Computed values

* Mg2NbO2F3 [Pmn21], temperature: 300: Boltzmann equation in PET-MAD, on a structure that the potential relaxed and DFT didn't mean lattice thermal conductivity at 300 K by the Boltzmann equation in a learned potential 13.46 W/(m K), lattice thermal conductivity in its best direction at 300 K by the Boltzmann equation in a learned potential 23.01 W/(m K), lattice thermal conductivity in its worst direction at 300 K by the Boltzmann equation in a learned potential 3.87 W/(m K), ratio of the best direction's lattice thermal conductivity to the worst's at 300 K by the Boltzmann equation in a learned potential 5.94, mean lattice thermal conductivity with one isotope of each element at 300 K by the Boltzmann equation in a learned potential 13.60 W/(m K), mean width of the phonons, as a share of their frequency, at 300 K by the Boltzmann equation in a learned potential 1.01 %
* Ba3CaCe4P8 [R-3m], temperature: 300: Boltzmann equation in PET-OMat, on a structure that the potential relaxed and DFT didn't mean lattice thermal conductivity at 300 K by the Boltzmann equation in a learned potential 3.56 W/(m K), lattice thermal conductivity in its best direction at 300 K by the Boltzmann equation in a learned potential 4.17 W/(m K), lattice thermal conductivity in its worst direction at 300 K by the Boltzmann equation in a learned potential 3.25 W/(m K), ratio of the best direction's lattice thermal conductivity to the worst's at 300 K by the Boltzmann equation in a learned potential 1.28, mean lattice thermal conductivity with one isotope of each element at 300 K by the Boltzmann equation in a learned potential 3.57 W/(m K), mean width of the phonons, as a share of their frequency, at 300 K by the Boltzmann equation in a learned potential 1.73 %
* KFe2SbO6 [R-3], temperature: 300: Boltzmann equation in PET-OMat, on a structure that the potential relaxed and DFT didn't (remark: without scattering by spins) mean lattice thermal conductivity at 300 K by the Boltzmann equation in a learned potential 3.88 W/(m K), lattice thermal conductivity in its best direction at 300 K by the Boltzmann equation in a learned potential 5.36 W/(m K), lattice thermal conductivity in its worst direction at 300 K by the Boltzmann equation in a learned potential 0.90 W/(m K), ratio of the best direction's lattice thermal conductivity to the worst's at 300 K by the Boltzmann equation in a learned potential 5.95, mean lattice thermal conductivity with one isotope of each element at 300 K by the Boltzmann equation in a learned potential 3.89 W/(m K), lattice thermal conductivity along a at 300 K by the Boltzmann equation in a learned potential 5.36 W/(m K)
* NaAg3Sn4Ge3Si3As12 [R3], temperature: 300: Boltzmann equation in PET-MAD, on a structure that the potential relaxed and DFT didn't mean lattice thermal conductivity at 300 K by the Boltzmann equation in a learned potential 0.90 W/(m K), lattice thermal conductivity in its best direction at 300 K by the Boltzmann equation in a learned potential 0.96 W/(m K), lattice thermal conductivity in its worst direction at 300 K by the Boltzmann equation in a learned potential 0.78 W/(m K), ratio of the best direction's lattice thermal conductivity to the worst's at 300 K by the Boltzmann equation in a learned potential 1.22, mean lattice thermal conductivity with one isotope of each element at 300 K by the Boltzmann equation in a learned potential 0.90 W/(m K), mean width of the phonons, as a share of their frequency, at 300 K by the Boltzmann equation in a learned potential 2.16 %
* ZnBe3Se4 [I-42m], temperature: 300: Boltzmann equation in PET-MAD, on a structure that the potential relaxed and DFT didn't mean lattice thermal conductivity at 300 K by the Boltzmann equation in a learned potential 27.42 W/(m K), lattice thermal conductivity in its best direction at 300 K by the Boltzmann equation in a learned potential 28.62 W/(m K), lattice thermal conductivity in its worst direction at 300 K by the Boltzmann equation in a learned potential 25.02 W/(m K), ratio of the best direction's lattice thermal conductivity to the worst's at 300 K by the Boltzmann equation in a learned potential 1.14, mean lattice thermal conductivity with one isotope of each element at 300 K by the Boltzmann equation in a learned potential 31.59 W/(m K), mean width of the phonons, as a share of their frequency, at 300 K by the Boltzmann equation in a learned potential 0.43 %
* MgHfSb2O8 [Immm], temperature: 300, grain: 20: Boltzmann equation in PET-MAD, on a structure that the potential relaxed and DFT didn't mean lattice thermal conductivity at 300 K by the Boltzmann equation in a learned potential 21.42 W/(m K), lattice thermal conductivity in its best direction at 300 K by the Boltzmann equation in a learned potential 26.81 W/(m K), lattice thermal conductivity in its worst direction at 300 K by the Boltzmann equation in a learned potential 14.34 W/(m K), ratio of the best direction's lattice thermal conductivity to the worst's at 300 K by the Boltzmann equation in a learned potential 1.87, mean lattice thermal conductivity with one isotope of each element at 300 K by the Boltzmann equation in a learned potential 21.67 W/(m K), mean width of the phonons, as a share of their frequency, at 300 K by the Boltzmann equation in a learned potential 1.01 %
* AgBe3AlTe5 [C222_1], temperature: 300: Boltzmann equation in PET-MAD, on a structure that the potential relaxed and DFT didn't mean lattice thermal conductivity at 300 K by the Boltzmann equation in a learned potential 3.64 W/(m K), lattice thermal conductivity in its best direction at 300 K by the Boltzmann equation in a learned potential 3.98 W/(m K), lattice thermal conductivity in its worst direction at 300 K by the Boltzmann equation in a learned potential 3.02 W/(m K), ratio of the best direction's lattice thermal conductivity to the worst's at 300 K by the Boltzmann equation in a learned potential 1.32, mean lattice thermal conductivity with one isotope of each element at 300 K by the Boltzmann equation in a learned potential 3.82 W/(m K), mean width of the phonons, as a share of their frequency, at 300 K by the Boltzmann equation in a learned potential 1.09 %
* DyAlO3 [Pnma], temperature: 300: Boltzmann equation in PET-OMat, on a structure that the potential relaxed and DFT didn't mean lattice thermal conductivity at 300 K by the Boltzmann equation in a learned potential 9.09 W/(m K), lattice thermal conductivity in its best direction at 300 K by the Boltzmann equation in a learned potential 9.91 W/(m K), lattice thermal conductivity in its worst direction at 300 K by the Boltzmann equation in a learned potential 7.64 W/(m K), ratio of the best direction's lattice thermal conductivity to the worst's at 300 K by the Boltzmann equation in a learned potential 1.30, mean lattice thermal conductivity with one isotope of each element at 300 K by the Boltzmann equation in a learned potential 9.12 W/(m K), mean width of the phonons, as a share of their frequency, at 300 K by the Boltzmann equation in a learned potential 1.70 %
* Os4Al4Ge3 [P-4c2], temperature: 300: Boltzmann equation in PET-MAD, on a structure that the potential relaxed and DFT didn't mean lattice thermal conductivity at 300 K by the Boltzmann equation in a learned potential 2.84 W/(m K), lattice thermal conductivity in its best direction at 300 K by the Boltzmann equation in a learned potential 3.14 W/(m K), lattice thermal conductivity in its worst direction at 300 K by the Boltzmann equation in a learned potential 2.23 W/(m K), ratio of the best direction's lattice thermal conductivity to the worst's at 300 K by the Boltzmann equation in a learned potential 1.41, mean lattice thermal conductivity with one isotope of each element at 300 K by the Boltzmann equation in a learned potential 2.86 W/(m K), mean width of the phonons, as a share of their frequency, at 300 K by the Boltzmann equation in a learned potential 1.46 %
* ZnAl2GeN4 [I-42m], temperature: 300: Boltzmann equation in PET-MAD, on a structure that the potential relaxed and DFT didn't mean lattice thermal conductivity at 300 K by the Boltzmann equation in a learned potential 81.23 W/(m K), lattice thermal conductivity in its best direction at 300 K by the Boltzmann equation in a learned potential 85.35 W/(m K), lattice thermal conductivity in its worst direction at 300 K by the Boltzmann equation in a learned potential 72.99 W/(m K), ratio of the best direction's lattice thermal conductivity to the worst's at 300 K by the Boltzmann equation in a learned potential 1.17, mean lattice thermal conductivity with one isotope of each element at 300 K by the Boltzmann equation in a learned potential 89.46 W/(m K), mean width of the phonons, as a share of their frequency, at 300 K by the Boltzmann equation in a learned potential 0.41 %
* CaTiCl6 [R-3], temperature: 300: Boltzmann equation in PET-MAD, on a structure that the potential relaxed and DFT didn't mean lattice thermal conductivity at 300 K by the Boltzmann equation in a learned potential 1.71 W/(m K), lattice thermal conductivity in its best direction at 300 K by the Boltzmann equation in a learned potential 1.88 W/(m K), lattice thermal conductivity in its worst direction at 300 K by the Boltzmann equation in a learned potential 1.63 W/(m K), ratio of the best direction's lattice thermal conductivity to the worst's at 300 K by the Boltzmann equation in a learned potential 1.15, mean lattice thermal conductivity with one isotope of each element at 300 K by the Boltzmann equation in a learned potential 1.72 W/(m K), mean width of the phonons, as a share of their frequency, at 300 K by the Boltzmann equation in a learned potential 4.60 %
* MnGe(BO3)2 [R-3], temperature: 300: Boltzmann equation in PET-OMat, on a structure that the potential relaxed and DFT didn't (remark: without scattering by spins) mean lattice thermal conductivity at 300 K by the Boltzmann equation in a learned potential 10.08 W/(m K), lattice thermal conductivity in its best direction at 300 K by the Boltzmann equation in a learned potential 11.20 W/(m K), lattice thermal conductivity in its worst direction at 300 K by the Boltzmann equation in a learned potential 7.84 W/(m K), ratio of the best direction's lattice thermal conductivity to the worst's at 300 K by the Boltzmann equation in a learned potential 1.43, mean lattice thermal conductivity with one isotope of each element at 300 K by the Boltzmann equation in a learned potential 10.24 W/(m K), lattice thermal conductivity along a at 300 K by the Boltzmann equation in a learned potential 11.20 W/(m K)
* LiCuIn2Te4 [I-4], temperature: 300: Boltzmann equation in PET-MAD, on a structure that the potential relaxed and DFT didn't mean lattice thermal conductivity at 300 K by the Boltzmann equation in a learned potential 6.50 W/(m K), lattice thermal conductivity in its best direction at 300 K by the Boltzmann equation in a learned potential 6.76 W/(m K), lattice thermal conductivity in its worst direction at 300 K by the Boltzmann equation in a learned potential 6.37 W/(m K), ratio of the best direction's lattice thermal conductivity to the worst's at 300 K by the Boltzmann equation in a learned potential 1.06, mean lattice thermal conductivity with one isotope of each element at 300 K by the Boltzmann equation in a learned potential 6.60 W/(m K), mean width of the phonons, as a share of their frequency, at 300 K by the Boltzmann equation in a learned potential 1.58 %
* Sc2Ti2O7 [C2/m], temperature: 300, grain: 20: Boltzmann equation in PET-MAD, on a structure that the potential relaxed and DFT didn't mean lattice thermal conductivity at 300 K by the Boltzmann equation in a learned potential 6.59 W/(m K), lattice thermal conductivity in its best direction at 300 K by the Boltzmann equation in a learned potential 7.28 W/(m K), lattice thermal conductivity in its worst direction at 300 K by the Boltzmann equation in a learned potential 6.21 W/(m K), ratio of the best direction's lattice thermal conductivity to the worst's at 300 K by the Boltzmann equation in a learned potential 1.17, mean lattice thermal conductivity with one isotope of each element at 300 K by the Boltzmann equation in a learned potential 6.60 W/(m K), mean width of the phonons, as a share of their frequency, at 300 K by the Boltzmann equation in a learned potential 3.19 %
* Mg2Zr7O16 [P-1], temperature: 300: Boltzmann equation in PET-MAD, on a structure that the potential relaxed and DFT didn't mean lattice thermal conductivity at 300 K by the Boltzmann equation in a learned potential 2.19 W/(m K), lattice thermal conductivity in its best direction at 300 K by the Boltzmann equation in a learned potential 2.38 W/(m K), lattice thermal conductivity in its worst direction at 300 K by the Boltzmann equation in a learned potential 2.00 W/(m K), ratio of the best direction's lattice thermal conductivity to the worst's at 300 K by the Boltzmann equation in a learned potential 1.19, mean lattice thermal conductivity with one isotope of each element at 300 K by the Boltzmann equation in a learned potential 2.20 W/(m K), mean width of the phonons, as a share of their frequency, at 300 K by the Boltzmann equation in a learned potential 3.58 %
* HfSiO4 [I4_1/amd], temperature: 300, grain: 20: Boltzmann equation in PET-MAD, on a structure that the potential relaxed and DFT didn't mean lattice thermal conductivity at 300 K by the Boltzmann equation in a learned potential 21.56 W/(m K), lattice thermal conductivity in its best direction at 300 K by the Boltzmann equation in a learned potential 27.02 W/(m K), lattice thermal conductivity in its worst direction at 300 K by the Boltzmann equation in a learned potential 18.84 W/(m K), ratio of the best direction's lattice thermal conductivity to the worst's at 300 K by the Boltzmann equation in a learned potential 1.43, mean lattice thermal conductivity with one isotope of each element at 300 K by the Boltzmann equation in a learned potential 21.73 W/(m K), mean width of the phonons, as a share of their frequency, at 300 K by the Boltzmann equation in a learned potential 0.90 % [experimental value: thermal conductivity 13.3 W/(m K) (polycrystal, 97.6% dense, 303 K, laser flash and hot disk)]
* MoGe2 [P6_222], temperature: 300: Boltzmann equation in PET-MAD, on a structure that the potential relaxed and DFT didn't (remark: without scattering by electrons) mean lattice thermal conductivity at 300 K by the Boltzmann equation in a learned potential 6.46 W/(m K), lattice thermal conductivity in its best direction at 300 K by the Boltzmann equation in a learned potential 9.65 W/(m K), lattice thermal conductivity in its worst direction at 300 K by the Boltzmann equation in a learned potential 4.87 W/(m K), ratio of the best direction's lattice thermal conductivity to the worst's at 300 K by the Boltzmann equation in a learned potential 1.98, mean lattice thermal conductivity with one isotope of each element at 300 K by the Boltzmann equation in a learned potential 6.98 W/(m K), lattice thermal conductivity along a at 300 K by the Boltzmann equation in a learned potential 4.87 W/(m K)
* CaVAsO6 [P312], temperature: 300: Boltzmann equation in PET-MAD, on a structure that the potential relaxed and DFT didn't mean lattice thermal conductivity at 300 K by the Boltzmann equation in a learned potential 5.07 W/(m K), lattice thermal conductivity in its best direction at 300 K by the Boltzmann equation in a learned potential 5.91 W/(m K), lattice thermal conductivity in its worst direction at 300 K by the Boltzmann equation in a learned potential 3.39 W/(m K), ratio of the best direction's lattice thermal conductivity to the worst's at 300 K by the Boltzmann equation in a learned potential 1.74, mean lattice thermal conductivity with one isotope of each element at 300 K by the Boltzmann equation in a learned potential 5.08 W/(m K), mean width of the phonons, as a share of their frequency, at 300 K by the Boltzmann equation in a learned potential 4.29 %
* CaTaNbO4 [Pma2], temperature: 300: Boltzmann equation in PET-MAD, on a structure that the potential relaxed and DFT didn't mean lattice thermal conductivity at 300 K by the Boltzmann equation in a learned potential 21.96 W/(m K), lattice thermal conductivity in its best direction at 300 K by the Boltzmann equation in a learned potential 29.63 W/(m K), lattice thermal conductivity in its worst direction at 300 K by the Boltzmann equation in a learned potential 8.41 W/(m K), ratio of the best direction's lattice thermal conductivity to the worst's at 300 K by the Boltzmann equation in a learned potential 3.52, mean lattice thermal conductivity with one isotope of each element at 300 K by the Boltzmann equation in a learned potential 22.17 W/(m K), mean width of the phonons, as a share of their frequency, at 300 K by the Boltzmann equation in a learned potential 0.62 %
* Zn2TeSe [P-4m2], temperature: 300: Boltzmann equation in PET-MAD, on a structure that the potential relaxed and DFT didn't mean lattice thermal conductivity at 300 K by the Boltzmann equation in a learned potential 15.45 W/(m K), lattice thermal conductivity in its best direction at 300 K by the Boltzmann equation in a learned potential 15.64 W/(m K), lattice thermal conductivity in its worst direction at 300 K by the Boltzmann equation in a learned potential 15.07 W/(m K), ratio of the best direction's lattice thermal conductivity to the worst's at 300 K by the Boltzmann equation in a learned potential 1.04, mean lattice thermal conductivity with one isotope of each element at 300 K by the Boltzmann equation in a learned potential 16.13 W/(m K), mean width of the phonons, as a share of their frequency, at 300 K by the Boltzmann equation in a learned potential 0.91 %
* ZnAlGeP3 [Cm], temperature: 300: Boltzmann equation in PET-MAD, on a structure that the potential relaxed and DFT didn't mean lattice thermal conductivity at 300 K by the Boltzmann equation in a learned potential 30.14 W/(m K), lattice thermal conductivity in its best direction at 300 K by the Boltzmann equation in a learned potential 33.88 W/(m K), lattice thermal conductivity in its worst direction at 300 K by the Boltzmann equation in a learned potential 27.51 W/(m K), ratio of the best direction's lattice thermal conductivity to the worst's at 300 K by the Boltzmann equation in a learned potential 1.23, mean lattice thermal conductivity with one isotope of each element at 300 K by the Boltzmann equation in a learned potential 31.59 W/(m K), mean width of the phonons, as a share of their frequency, at 300 K by the Boltzmann equation in a learned potential 0.70 %
* CaGa2AlON3 [P3m1], temperature: 300: Boltzmann equation in PET-MAD, on a structure that the potential relaxed and DFT didn't mean lattice thermal conductivity at 300 K by the Boltzmann equation in a learned potential 44.85 W/(m K), lattice thermal conductivity in its best direction at 300 K by the Boltzmann equation in a learned potential 54.05 W/(m K), lattice thermal conductivity in its worst direction at 300 K by the Boltzmann equation in a learned potential 26.46 W/(m K), ratio of the best direction's lattice thermal conductivity to the worst's at 300 K by the Boltzmann equation in a learned potential 2.04, mean lattice thermal conductivity with one isotope of each element at 300 K by the Boltzmann equation in a learned potential 47.23 W/(m K), mean width of the phonons, as a share of their frequency, at 300 K by the Boltzmann equation in a learned potential 0.50 %
* MgAl2GeAs4 [I-42m], temperature: 300: Boltzmann equation in PET-MAD, on a structure that the potential relaxed and DFT didn't mean lattice thermal conductivity at 300 K by the Boltzmann equation in a learned potential 28.49 W/(m K), lattice thermal conductivity in its best direction at 300 K by the Boltzmann equation in a learned potential 28.97 W/(m K), lattice thermal conductivity in its worst direction at 300 K by the Boltzmann equation in a learned potential 27.53 W/(m K), ratio of the best direction's lattice thermal conductivity to the worst's at 300 K by the Boltzmann equation in a learned potential 1.05, mean lattice thermal conductivity with one isotope of each element at 300 K by the Boltzmann equation in a learned potential 29.03 W/(m K), mean width of the phonons, as a share of their frequency, at 300 K by the Boltzmann equation in a learned potential 0.44 %
* SrAg4P12 [P2_1/c], temperature: 300: Boltzmann equation in PET-MAD, on a structure that the potential relaxed and DFT didn't mean lattice thermal conductivity at 300 K by the Boltzmann equation in a learned potential 0.52 W/(m K), lattice thermal conductivity in its best direction at 300 K by the Boltzmann equation in a learned potential 0.69 W/(m K), lattice thermal conductivity in its worst direction at 300 K by the Boltzmann equation in a learned potential 0.29 W/(m K), ratio of the best direction's lattice thermal conductivity to the worst's at 300 K by the Boltzmann equation in a learned potential 2.36, mean lattice thermal conductivity with one isotope of each element at 300 K by the Boltzmann equation in a learned potential 0.52 W/(m K), mean width of the phonons, as a share of their frequency, at 300 K by the Boltzmann equation in a learned potential 4.07 %
* MgZr2Ge2B2O12 [R-3], temperature: 300: Boltzmann equation in PET-OMAD, on a structure that the potential relaxed and DFT didn't mean lattice thermal conductivity at 300 K by the Boltzmann equation in a learned potential 7.38 W/(m K), lattice thermal conductivity in its best direction at 300 K by the Boltzmann equation in a learned potential 9.03 W/(m K), lattice thermal conductivity in its worst direction at 300 K by the Boltzmann equation in a learned potential 4.10 W/(m K), ratio of the best direction's lattice thermal conductivity to the worst's at 300 K by the Boltzmann equation in a learned potential 2.20, mean lattice thermal conductivity with one isotope of each element at 300 K by the Boltzmann equation in a learned potential 7.55 W/(m K), mean width of the phonons, as a share of their frequency, at 300 K by the Boltzmann equation in a learned potential 1.30 %
* AlTaO4 [Pbcn], temperature: 300: Boltzmann equation in PET-MAD, on a structure that the potential relaxed and DFT didn't mean lattice thermal conductivity at 300 K by the Boltzmann equation in a learned potential 10.97 W/(m K), lattice thermal conductivity in its best direction at 300 K by the Boltzmann equation in a learned potential 13.68 W/(m K), lattice thermal conductivity in its worst direction at 300 K by the Boltzmann equation in a learned potential 7.37 W/(m K), ratio of the best direction's lattice thermal conductivity to the worst's at 300 K by the Boltzmann equation in a learned potential 1.86, mean lattice thermal conductivity with one isotope of each element at 300 K by the Boltzmann equation in a learned potential 10.97 W/(m K), mean width of the phonons, as a share of their frequency, at 300 K by the Boltzmann equation in a learned potential 1.28 % [experimental value: AlTaO4 (C2/m): thermal conductivity 3.9 W/(m K) (polycrystal, 94.5% dense, 298 K, laser flash with DSC heat capacity)]
* GeIr2Te3 [P21], temperature: 300: Boltzmann equation in PET-MAD, on a structure that the potential relaxed and DFT didn't (remark: without scattering by electrons) mean lattice thermal conductivity at 300 K by the Boltzmann equation in a learned potential 14.19 W/(m K), lattice thermal conductivity in its best direction at 300 K by the Boltzmann equation in a learned potential 15.10 W/(m K), lattice thermal conductivity in its worst direction at 300 K by the Boltzmann equation in a learned potential 13.23 W/(m K), ratio of the best direction's lattice thermal conductivity to the worst's at 300 K by the Boltzmann equation in a learned potential 1.14, mean lattice thermal conductivity with one isotope of each element at 300 K by the Boltzmann equation in a learned potential 14.70 W/(m K), lattice thermal conductivity along a at 300 K by the Boltzmann equation in a learned potential 14.44 W/(m K)
* Lu2IBr5 [F222], temperature: 300: Boltzmann equation in PET-MAD, on a structure that the potential relaxed and DFT didn't mean lattice thermal conductivity at 300 K by the Boltzmann equation in a learned potential 0.47 W/(m K), lattice thermal conductivity in its best direction at 300 K by the Boltzmann equation in a learned potential 0.51 W/(m K), lattice thermal conductivity in its worst direction at 300 K by the Boltzmann equation in a learned potential 0.43 W/(m K), ratio of the best direction's lattice thermal conductivity to the worst's at 300 K by the Boltzmann equation in a learned potential 1.19, mean lattice thermal conductivity with one isotope of each element at 300 K by the Boltzmann equation in a learned potential 0.47 W/(m K), mean width of the phonons, as a share of their frequency, at 300 K by the Boltzmann equation in a learned potential 3.53 %
* HfSnO4 [Cmmm], temperature: 300, grain: 20: Boltzmann equation in PET-MAD, on a structure that the potential relaxed and DFT didn't mean lattice thermal conductivity at 300 K by the Boltzmann equation in a learned potential 32.01 W/(m K), lattice thermal conductivity in its best direction at 300 K by the Boltzmann equation in a learned potential 44.71 W/(m K), lattice thermal conductivity in its worst direction at 300 K by the Boltzmann equation in a learned potential 24.69 W/(m K), ratio of the best direction's lattice thermal conductivity to the worst's at 300 K by the Boltzmann equation in a learned potential 1.81, mean lattice thermal conductivity with one isotope of each element at 300 K by the Boltzmann equation in a learned potential 32.65 W/(m K), mean width of the phonons, as a share of their frequency, at 300 K by the Boltzmann equation in a learned potential 1.04 %
* NaMoO2 [P6_3/mmc], temperature: 300: Boltzmann equation in PET-OMat, on a structure that the potential relaxed and DFT didn't (remark: without scattering by spins) mean lattice thermal conductivity at 300 K by the Boltzmann equation in a learned potential 13.85 W/(m K), lattice thermal conductivity in its best direction at 300 K by the Boltzmann equation in a learned potential 19.30 W/(m K), lattice thermal conductivity in its worst direction at 300 K by the Boltzmann equation in a learned potential 2.95 W/(m K), ratio of the best direction's lattice thermal conductivity to the worst's at 300 K by the Boltzmann equation in a learned potential 6.54, mean lattice thermal conductivity with one isotope of each element at 300 K by the Boltzmann equation in a learned potential 14.52 W/(m K), lattice thermal conductivity along a at 300 K by the Boltzmann equation in a learned potential 19.30 W/(m K)
* SrCaHgSbAs [Cmc2_1], temperature: 300: Boltzmann equation in PET-MAD, on a structure that the potential relaxed and DFT didn't mean lattice thermal conductivity at 300 K by the Boltzmann equation in a learned potential 1.00 W/(m K), lattice thermal conductivity in its best direction at 300 K by the Boltzmann equation in a learned potential 1.37 W/(m K), lattice thermal conductivity in its worst direction at 300 K by the Boltzmann equation in a learned potential 0.76 W/(m K), ratio of the best direction's lattice thermal conductivity to the worst's at 300 K by the Boltzmann equation in a learned potential 1.79, mean lattice thermal conductivity with one isotope of each element at 300 K by the Boltzmann equation in a learned potential 1.01 W/(m K), mean width of the phonons, as a share of their frequency, at 300 K by the Boltzmann equation in a learned potential 3.02 %
* Mg3Zn5O8 [Pmc2_1], temperature: 300: Boltzmann equation in PET-MAD, on a structure that the potential relaxed and DFT didn't mean lattice thermal conductivity at 300 K by the Boltzmann equation in a learned potential 19.72 W/(m K), lattice thermal conductivity in its best direction at 300 K by the Boltzmann equation in a learned potential 26.74 W/(m K), lattice thermal conductivity in its worst direction at 300 K by the Boltzmann equation in a learned potential 13.01 W/(m K), ratio of the best direction's lattice thermal conductivity to the worst's at 300 K by the Boltzmann equation in a learned potential 2.06, mean lattice thermal conductivity with one isotope of each element at 300 K by the Boltzmann equation in a learned potential 21.13 W/(m K), mean width of the phonons, as a share of their frequency, at 300 K by the Boltzmann equation in a learned potential 0.69 %